Rb2Te5 in C2/m by evGW0@r2SCAN → calculated band gap 1.32 eV
KBaSb in P63/mmc, (11-20) surface, 6.0 Å film by DFT-PBEsol (remark: doubtful: the gap is so narrow that the bands may be crossed or inverted) → calculated band gap 0.11 eV
hexagonal YbCdSn(10-10) in P-62m, No. 189, 19.4 Å thick by HSE03 → calculated band gap 0.00 eV [observed: bulk YbCdSn (P-62m): band gap 0 eV (a metal, no gap)]
hexagonal Cs<sub>2</sub>AgAuTe<sub>2</sub>(11-20) in P-6m2, No. 187, 7.1 Å thick by HSE12 → calculated band gap 2.64 eV
YSeF in P63/mmc, (10-10) surface, 10.5 Å film by HISS+SOC → calculated band gap 3.32 eV
Ta<sub>5</sub>Nb<sub>2</sub>, slab model of the (101) surface, ~10 Å thick ({710} of the parent cubic lattice), outermost Ta replaced by W by DFT-HSE06 → calculated band gap 0.00 eV
trigonal MgZn<sub>2</sub>O<sub>3</sub>(11-20) in P-3m1, No. 164, 9.0 Å thick by DFT-HSE06 → calculated band gap 2.32 eV [observed: MgZn2O3 (alloy, P63mc): band gap 3.99 eV (film, optical transmission)]
trigonal Ti<sub>6</sub>N<sub>2</sub>O(10-10) in P-31m, No. 162, 17.8 Å thick by HISS → calculated band gap 0.00 eV
BaCaPb in P4/nmm by rev-vdW-DF2 → calculated band gap 0.23 eV
orthorhombic LiAg<sub>4</sub>Cu in Amm2, No. 38 by DFT-HSE06 → calculated band gap 0.00 eV
tetragonal Ta<sub>4</sub>MoCr(110) in P4/mmm, No. 123, 11.2 Å thick by DFT-HSE06 → calculated band gap 0.00 eV
Mg2Pt3Al in Cmmm, (010) surface, 6.2 Å film by v2-sregTM → calculated band gap 0.00 eV
tetragonal Hf<sub>3</sub>Zr<sub>2</sub>C<sub>2</sub>N<sub>3</sub>(110) in I4mm, No. 107, 9.1 Å thick by DFT-r2SCAN → calculated band gap 0.00 eV
tetragonal LaIrRhSb<sub>2</sub>(100) in P4/nmm, No. 129, 4.6 Å thick by vdW-DF-cx → calculated band gap 0.00 eV
trigonal BaLaPd<sub>2</sub>P<sub>2</sub>(11-20) in P-3m1, No. 164, 8.4 Å thick by DFT-PBEsol → calculated band gap 0.00 eV
tetragonal BaLa<sub>4</sub>(101) in I4/mmm, No. 139, 3.7 Å thick by TASK → calculated band gap 0.00 eV